We ran r2SCAN on Sr4Hf3O10 (space group I4/mmm) and found that its shear modulus is 91 GPa and its Young's modulus is 228 GPa. When Co2RuSn (space group Fm-3m) is calculated with r2SCAN, the density is 10.04 g/cm³, the energy above competing phases is 196 meV/atom, the cohesive energy is 4.62 eV/atom and the states at Fermi level is 0.56 per eV per atom. We ran HSE06 on indium antimonide (InSb) and found that its calculated band gap is 0.4 eV. As measured, it has a band gap of 0.16 eV. When NaRuOBr4 (space group C2/m) is calculated with r2SCAN+rVV10, the formation energy is -0.9 eV/atom. We ran HSEsol on Al31Si16BiTe16 (space group P2) and found that its formation energy is -0.2 eV/atom. We ran r2SCANh on Ba4HgSn11O16 (space group Pm) and found that its formation energy is -1.8 eV/atom. We ran r2SCAN0 on BaSr(O2)2 (space group P1) (no spin) and found that its calculated least direct gap is 6.09 eV and its density is 5.14 g/cm³. We ran r2SCAN on a (111)-oriented surface of palladium (Pd) and found that its adsorption energy of H by r2SCAN is -0.61 eV. When a (10-11)-oriented surface of Sr3Mg16 (space group P6_3/mmc) is calculated with r2SCAN, the surface energy is 0.7 J/m2. When a (110)-oriented surface of BeGeP2 (space group I-42d) is calculated with r2SCAN+rVV10, the ionization energy is 5.6 eV. We ran r2SCAN on the (113) surface of TcFe4 (space group Fmmm) and found that its work function is 4.6 eV. We ran r2SCAN on Y15GaZr16O56 (space group R-3m) and found that its volume is 13 Å³/atom. When InSbO3 (space group R-3) is calculated with DD-RSH-CAM, the calculated band gap by DD-RSH-CAM is 1.87 eV. When a (110)-oriented surface of LiPd3 (space group Pm-3m) is calculated with r2SCAN, the surface energy is 1.5 J/m2. When Ca8Sn15GeO40 (space group Cm) is calculated with HSE06, the formation energy is -2.0 eV/atom. We ran r2SCAN+U on Na2MnSnO4 (space group P2/c) and found that its shear modulus is 62 GPa and its Young's modulus is 156 GPa.